Computed values

Calculations on IrMnCsH6 (P2_13) with DFT-r2SCAN yield a largest atomic moment of 3.94 μB, a magnetisation of 0.00 T and a lead of parallel spins over the best other order of -29 meV per magnetic atom.
With rev-vdW-DF2, we obtain for PoTeSe (P-3m1) a calculated band gap of 0.26 eV.
Calculations on yttrium nickelate (P1) with DFT-r2SCAN yield a largest atomic moment of 0.88 μB, a magnetisation of 0.06 T and a lead of parallel spins over the best other order of -17.2 meV per magnetic atom. In the lab, YNiO3 (monoclinic distorted perovskite, insulating state, P21/c) shows an ordered moment of 0.7 μB (powder, for Ni).
With r2SCAN+U, we obtain for TiNi2BaO6 (P-1) (remark: the magnetic order is undecided) a net magnetic moment of 0.05 μB/atom.
With r2SCAN+rVV10, we obtain for Zn3SnO5 (Pmc21) a calculated band gap of 1.65 eV.
With DFT-r2SCAN, we obtain for rocksaline WMgN2 a density of 10.13 g/cm³, an energy above competing phases of -198 meV/atom and a cohesive energy of 5.89 eV/atom.
With DFT-r2SCAN, we obtain for AlNiBa2N3 (P2_1/c) a largest atomic moment of 1.06 μB, a magnetisation of 0.00 T and a lead of parallel spins over the best other order of -31 meV per magnetic atom.
With DFT-r2SCAN, we obtain for Hf3WN6 (Pcca) a calculated band gap of 1.19 eV.